DFT results

Ga4Sn2TeS (space group I-4); TM; calculated VBM–CBM gap 0.3 eV
Au1 B2 Ti2 (space group Cmmm); DFT (PBEsol); volume 12 A^3/atom
rutile magnesium fluoride, starting from orthorhombic Pnnm; PET-MAD-S 1.6+D3(BJ) (machine-learned potential); volume 11 A^3/atom [experimental value: volume = 10.88 Å³/atom (diffraction)]
O5 P1 Ta1 (space group P4/nmm); r2SCAN meta-GGA; cell parameter a 6.453 angstrom; c 3.997 angstrom; volumetric mass density 5.825 g cm⁻³; average nearest-neighbor distance 1.609 angstrom; smallest first-neighbour distance of oxygen 1.527 angstrom; longest O–X distance (X = first-shell neighbor) 1.812 angstrom
lead tetrafluoride (space group Fdd2), keeping the ZrF$_{4}$ lattice; EV93; average ε$_{∞}$ 2.777; direction-averaged n(0) 1.667
Ag1 Cu1 Hg1 S4 Sn1 (space group I$\bar{4}$); r²SCAN+SOC; volume 23 A^3/atom
Au2 Ga1 In1 Te4 (space group P1); r²SCAN+D3(BJ) (remark: doubtful); harmonic average of the effective mass of holes over crystal directions 0.692 m_e
Ir1 Pt1 W2 (space group P4/mmm); r2SCAN meta-GGA; polarization-averaged intraband plasma energy 6.280 eV; Drude plasma frequency for light polarized in the basal plane 6.915 eV; product of resistivity and electron mean free path, averaged over directions 10.36 10⁻¹⁶ Ω m²; ab-plane ρ × λ 8.713 10⁻¹⁶ Ω m²; product of resistivity and electron mean free path along the c direction 16.62 10⁻¹⁶ Ω m²
zinc tantalate (space group P4$_{2}$/mnm); SevenNet-0 (machine-learned potential); ΔE$_{f}$ -2.6 eV per atom
In2 Li2 Se3 Te1 (space group C2), keeping the Li$_{2}$Ga$_{2}$Se$_{3}$Te lattice; DFT (PBEsol); calculated VBM–CBM gap 1.6 eV
Ag1 In2 Zn1 Zr2 (space group P$\bar{6}$m2); PET-MAD-S 1.6 (machine-learned potential); volume 20 A^3/atom
Mg2 Pb2 S5 Sn1 (space group R3m), +2.4% [0001] uniaxial strain; vdW-DF-C09; strain energy 2.924 meV per atom; uniaxial stress σ (positive in tension) 1.767 GPa
Au1 Ti7 (space group P4/mmm); PET-OMAD-S (machine-learned potential) (remark: doubtful: it relaxed to a cell whose proportions differ from the given one's by over 8%; without LO-TO splitting); top zone-centre optical mode 250 cm^-1
BiTe3 (space group P4/mmm); r2SCAN meta-GGA; mean Fermi velocity ⟨v$_{F}$⟩ 11.67 10⁵ m/s
AgAuS2 (space group C2/m), +2% uniaxial strain along [100], other dimensions held; DFT-LDA; D(E) averaged from about 0.2 eV below to about 0.2 eV above E$_{F}$ 0.165 states/eV per atom; mean Fermi velocity ⟨v$_{F}$⟩ 4.685 10⁵ m/s; strain energy 1.433 meV per atom; uniaxial stress σ (positive in tension) 1.212 GPa
Ir1 Ru1 W2 (space group P4/mmm); r2SCAN meta-GGA; ab-plane ρ × λ 5.058 10⁻¹⁶ Ω m²; product of resistivity and electron mean free path along the c direction 10.87 10⁻¹⁶ Ω m²
Pb3Zn2Se2Te3 (space group R3m), on the lattice of Hg3Zn2Se2Te3; PET-OMat-S (machine-learned potential); lowest optical phonon frequency at Γ (imaginary shown as negative) -38.90 cm^-1
Br4 Fe1 Rb2 (space group I4/mmm); MACE-MPA-0 (machine-learned potential) (remark: not the ground state); elastic stiffness constant C$_{44}$ 6.38 GPa; ν$_{H}$ 0.287; polycrystalline longitudinal sound velocity 2.640 km s⁻¹; transverse elastic wave velocity in the polycrystal 1.442 km s⁻¹; θ$_{D}$^el 146.4 K
As1 Au1 Ba2 (space group Fm$\bar{3}$m); RS-DDH; calculated direct band gap 1.118 eV
BaPtAs (space group P-6m2); DFT (PBEsol); D(E) averaged from about 0.2 eV below to about 0.2 eV above E$_{F}$ 0.723 states/eV per atom; mean Fermi velocity ⟨v$_{F}$⟩ 4.068 10⁵ m/s
Pt4Ag6LiAu (space group I4/mmm); HSE06 hybrid DFT (remark: without LO-TO splitting); top zone-centre optical mode 298 cm^-1
Au1 Cu1 Rb2 Se2 (space group C2/m), +2% [100] uniaxial strain; r2SCAN meta-GGA; longest Au–X distance (X = first-shell neighbor) 2.620 angstrom; average strain perpendicular to the loading direction -0.563 %
Au1 Se2 Tl1 (space group C2); DFT (PBEsol); compression modulus 20 GPa
CdZnO2 (space group P3m1); PET-OMAD-S (machine-learned potential); orientation-averaged phonon thermal conductivity at room temperature 4.297 W m⁻¹ K⁻¹; phonon thermal conductivity perpendicular to the c-axis at room temperature 5.274 W m⁻¹ K⁻¹; c-axis κ$_{lat}$ at room temperature 2.342 W m⁻¹ K⁻¹; κ$_{l}$,avg (300 K, no isotope scattering) 4.409 W m⁻¹ K⁻¹
Sr5MgS6 (space group C2/m), -2.4% uniaxial strain along [010]; HSE06 hybrid DFT; calculated direct band gap 3.999 eV; strain energy 3.787 meV per atom; uniaxial stress σ (positive in tension) -1.967 GPa
As2 Ba1 O8 Ti1 (space group P$\bar{3}$); HSE06 hybrid DFT; electron effective mass m* 2.31 m_e
NbCu3 (space group Pm-3m); HSE06 hybrid DFT; volume 14 A^3/atom
Ti4Co2Al3Ga3 (space group I4/mmm); DFT-LDA; total magnetic moment per atom 0.0 Bohr magnetons per atom
ruthenium tetroxide (space group I$\bar{4}$2m), at a pressure of 3 GPa; rVV10; lowest optical phonon frequency at Γ (imaginary shown as negative) 135.4 cm^-1
Ge2C (space group I-4m2); DFT (PBEsol); volume 15 A^3/atom
Al2 As3 In3 P2 (space group R3m); r2SCAN meta-GGA; ΔE$_{f}$ -0.5 eV per atom
Ir1 Mn1 Ni1 Ti1 (space group Pmmm); MACE-MPA-0 (machine-learned potential) (remark: not the ground state; without LO-TO splitting); top zone-centre optical mode 274 cm^-1